{"compound": "zircon-type yttrium orthoarsenate", "space_group": "I4_1/amd, No. 141", "method": "PBEsol", "volume [Å³/atom]": 13, "experiment": "volume = 12.40 Å³/atom (diffraction)"}
{"compound": "BaCu2S2", "space_group": "I4/mmm", "system": "+2% biaxial strain in the (001) plane", "method": "PBEsol", "lattice constant a [Å]": 3.916, "lattice constant c [Å]": 12.20, "density [g/cm³]": 5.831, "mean distance to the nearest neighbour [Å]": 2.550, "shortest distance from Cu to its first shell of neighbours [Å]": 2.374, "longest distance from Cu to its first shell of neighbours [Å]": 2.374, "experiment": "unstrained BaCu2S2 (I4/mmm): a = 3.91 Å"}
{"compound": "B32 LiZn", "method": "PBEsol", "phonon-limited resistivity at 300 K [μΩ cm]": 7}
{"compound": "MgGeN2", "space_group": "R-3m", "system": "-1.5% biaxial strain in the (0001) plane", "method": "PBEsol", "bulk modulus [GPa]": 222}
{"compound": "B2 PdCu", "system": "+2% uniaxial strain along [110], other dimensions held", "method": "MACE-MPA-0 (machine-learned potential)", "energy relative to the unstrained cell [meV/atom]": 3.977, "uniaxial stress, positive in tension [GPa]": 4.503}
{"compound": "zincblende cadmium(II) telluride", "system": "+2.4% uniaxial strain along [110], other dimensions held", "method": "HSE06", "calculated smallest direct gap [eV]": 1.437, "experiment": "unstrained CdTe (F-43m): band gap = 1.45 eV (298 K)"}
{"compound": "cubic rubidium sulphide", "system": "+0.75% uniaxial strain along [001]", "method": "PBEsol", "shear modulus (Hill average) [GPa]": 8.07, "Young's modulus (Hill average) [GPa]": 21.06, "energy relative to the unstrained cell [meV/atom]": 0.017, "uniaxial stress, positive in tension [GPa]": 0.194, "Poisson's ratio (Hill average)": 0.306}
{"compound": "LaH3", "space_group": "Fm-3m", "method": "PBEsol", "volume [Å³/atom]": 10}
{"compound": "TiMoGe2", "space_group": "P4mm, No. 99", "method": "r2SCAN", "volume [Å³/atom]": 16}
{"compound": "HfSiC2", "space_group": "P-4m2, No. 115", "system": "-1% uniaxial strain along [100]", "method": "PBE", "volume [Å³/atom]": 13}
{"compound": "SbGa3P4", "space_group": "I-42m, No. 121", "method": "PBEsol", "volume [Å³/atom]": 22}
{"compound": "defect chalcopyrite zinc selenogallate", "space_group": "I-4, No. 82", "method": "PET-OMAD-S (machine-learned potential)", "bulk modulus [GPa]": 41, "experiment": "ZnGa2Se4 (defect stannite, I-42m): bulk modulus = 47 GPa (powder, 300 K, high-pressure X-ray diffraction)"}
{"compound": "HfMoSi", "space_group": "P3m1, No. 156", "method": "PET-MAD-S 1.6 (machine-learned potential)", "shear modulus (Hill average) [GPa]": 54.93, "Young's modulus (Hill average) [GPa]": 146.3, "elastic constant C11 [GPa]": 202.8, "elastic constant C12 [GPa]": 80.61, "elastic constant C13 [GPa]": 130.4, "elastic constant C33 [GPa]": 247.8}
{"compound": "NaCl-type caesium fluoride", "method": "PBE", "shear modulus (Hill average) [GPa]": 9.54, "Young's modulus (Hill average) [GPa]": 24.84, "elastic constant C11 [GPa]": 37.55, "elastic constant C12 [GPa]": 12.61, "elastic constant C44 [GPa]": 7.96, "experiment": "shear modulus = 9.61 GPa (NaCl structure, polycrystal, 298 K, Voigt-Reuss-Hill average of single-crystal constants, from single-crystal elastic constants), Young's modulus = 25.41 GPa (NaCl structure, polycrystal, 298 K, Voigt-Reuss-Hill average of single-crystal constants, from single-crystal elastic constants), C11 = 44.06 GPa (NaCl structure), C12 = 13.8 GPa (NaCl structure, single crystal, 298 K, adiabatic, ultrasonic), C44 = 8 GPa (rocksalt, 298 K, room-temperature data)"}
{"compound": "AlB2-type HfB2", "space_group": "P6/mmm", "system": "+4.5% shear strain between [1-100] and [11-20]", "method": "PBEsol+SOC", "calculated band gap [eV]": 0.0, "experiment": "unstrained HfB2 (P6/mmm): band gap = 0 eV (a metal, no gap)"}
{"compound": "wurtzite beryllia", "space_group": "P6_3mc, No. 186", "system": "at 5 GPa", "method": "HSE03", "calculated band gap [eV]": 9.5, "experiment": "BeO (wurtzite, P63mc) at ambient pressure: band gap = 10.6 eV"}